Calculated properties

Task: estimate the PBEsol result for Hg1 S2 Zn1 [P3m1, No. 156] (under biaxial strain of +1% in the (11-20) plane).
Answer: computed VBM–CBM gap 0.30 eV

Task: estimate the vdW-DF-C09 result for B2 La1 O6 Sc1 [R-3, No. 148].
Answer: computed VBM–CBM gap 4.74 eV

Task: estimate the PBE0 result for Nb2 O10 Ta1 V1 [Cm, No. 8].
Answer: computed VBM–CBM gap 3.07 eV

Q: What does MS2 give for α-cristobalite-like CO2 [P4_12_12, No. 92] (external pressure of 4 GPa)?
A: The computed VBM–CBM gap is 7.57 eV.

Task: estimate the B3PW91 result for Sn3PbTe4 [Pm-3m].
Answer: computed VBM–CBM gap 0.00 eV

Q: What does r²SCAN give for Ge2 Mg1 O5 Si1 [P3m1, No. 156]?
A: The computed VBM–CBM gap is 0.34 eV.

Q: What does LAK give for Ni2 Pd1 Pt1 Si4 [Pm, No. 6] (+2% (010) biaxial strain, out-of-plane dimension fixed)?
A: The computed VBM–CBM gap is 0.00 eV.

Task: estimate the PBE0@PBE result for O4 Si1 Sn1 [P2_1, No. 4] (under biaxial strain of -0.5% in the (010) plane) (remark: doubtful: the step to a band edge, which was taken from another method's bands, may not hold here).
Answer: computed VBM–CBM gap 4.99 eV

Q: What does HSE03 give for YScInN3 [I4mm] (+2% biaxial strain in the (100) plane, other dimensions held)?
A: The computed VBM–CBM gap is 1.50 eV.

When unstrained ZrOs2 (C14, P63/mmc) is measured, the band gap is 0 eV (a metal, no gap).
Q: What does PBEsol give for C14 ZrOs2 (under biaxial strain of -2.4% in the (0001) plane)?
A: The computed VBM–CBM gap is 0.00 eV.

Task: estimate the PBE result for a 2D form of Se4 Ta1 W1 (uniaxial ΔL/L_0 = +0.5% along the in-plane direction orthogonal to a shortest lattice vector).
Answer: computed VBM–CBM gap 0.00 eV

Q: What does LAK give for HfNiGe2 [Pmmn]?
A: The computed VBM–CBM gap is 0.00 eV.

When unstrained SbSI (paraelectric orthorhombic Pnma) is measured, the band gap is 1.89 eV (single crystal, 300 K, optical absorption spectroscopy).
Q: What does HSE06 give for SbSI [Pnma] (+2.25% uniaxial strain along [001]) (remark: doubtful: the step to a band edge, which was taken from another method's bands, may not hold here)?
A: The computed VBM–CBM gap is 2.20 eV.

Experimentally, S2 W1 (P63/mmc) has a band gap of 1.35 eV (2H, bulk).
Q: What does HSE06 give for S2 W1 [P6_3/mmc, No. 194]?
A: The computed VBM–CBM gap is 1.44 eV.

Measurements on KTa0.5Nb0.5O3 (alloy) find a band gap of 3.6 eV.
Task: estimate the HSE06@PBE result for K2TaNbO6 [P4/mmm].
Answer: computed VBM–CBM gap 3.49 eV

Task: estimate the PBE result for RuNiAl4 [R-3m].
Answer: computed VBM–CBM gap 0.00 eV

Task: estimate the PBE result for Au3Cu3Sn2 [P-6m2] (+2% biaxial strain in the (0001) plane).
Answer: computed VBM–CBM gap 0.00 eV

Task: estimate the PBE+D3(BJ) result for cubic perovskite CsMgF3 (+1.5% uniaxial strain parallel to [111]).
Answer: computed VBM–CBM gap 6.78 eV

Q: What does LAK give for Cr2 Hf1 N3 [I4/mmm, No. 139]?
A: The computed VBM–CBM gap is 0.00 eV.

Q: What does PBE0@PBE give for spinel Cd2SnO4?
A: The computed VBM–CBM gap is 2.19 eV.

Task: estimate the PBEsol result for AlBN2 [P3m1] (+2% biaxial strain in the (0001) plane, other dimensions held).
Answer: computed VBM–CBM gap 4.25 eV

When Al0.5In0.5N (alloy, wurtzite, P63mc) is measured, the optical gap is 2.56 eV (film, sputtered on sapphire, degenerate n-type 10^20-10^21 cm-3, Burstein-Moss shifted).
Q: What does GW (G₀W₀@PBE) give for Al1 In1 N2 [P3m1, No. 156] (+1.5% uniaxial strain parallel to [0001])?
A: The computed VBM–CBM gap is 1.21 eV.

Task: estimate the r²SCAN result for PdNi3Si4 [Pm] (+1.2% uniaxial strain along [001]).
Answer: computed VBM–CBM gap 0.00 eV

Task: estimate the LDA result for Ge [I4/mmm, No. 139].
Answer: computed VBM–CBM gap 0.00 eV